Calculated properties

According to HSE06@PBE, norsethite BaMgC2O6 [R-3m, rhombohedral] (initial space group R32) has a theoretical Eg of 6.17 eV.
At the PBE level, a nanosheet of platinum(IV) sulfide (strained +1.2% along both in-plane axes) shows a theoretical Eg of 1.70 eV.
According to PBE+SOC, ordered Sn0.5Ge0.5Se0.5Te0.5 [Pmn21, orthorhombic] (+0.75% [100] uniaxial strain) has a theoretical Eg of 0.22 eV.
At the PBEsol level, omeiite (OsAs2) shows a theoretical Eg of 0.66 eV. As measured, it has a band gap of 0.9 eV (powder, 300 K, optical reflectance).
According to GW (G0W0@PBE), wurtzite AlAs [P63mc] has a theoretical Eg of 2.42 eV. Experimentally, AlAs (zincblende, F-43m) has a band gap of 2.15 eV (300 K, indirect).
At the PBE level, Ti3Co2Al2 [C2/m, monoclinic] (+1.5% (001) biaxial strain) shows a theoretical Eg of 0.00 eV.
At the SCAN level, SrPbZr2O6 [P4/mmm, tetragonal] shows a theoretical Eg of 3.39 eV.
At the HSE06 level, silver(I) sulfide [Cmcm, orthorhombic] (-1.5% (001) biaxial strain) shows a theoretical Eg of 2.26 eV. Measurements on unstrained Ag2S (α) find a band gap of 0.9 eV (bulk, approximate).
According to HSE06@PBE, LaBiAl2O6 [R32, rhombohedral] has a theoretical Eg of 3.89 eV.
At the PBEsol level, ordered In0.8Al0.2P [Imm2, orthorhombic] (at p = 2 GPa) shows a theoretical Eg of 1.01 eV. Experimentally, In0.8Al0.2P (P63mc) has a band gap of 1.8 eV (nanostructure, 300 K, broad cathodoluminescence peak assigned to the shell).
According to r2SCAN, ordered Zr0.5Ti0.5SiO4 [P321, trigonal] (ordered, space group P321, 0% unlike pairs) has a theoretical Eg of 4.10 eV.
At the PBE+D3(BJ) level, Pt3Se4Te2 [P3m1, trigonal] shows a theoretical Eg of 0.00 eV.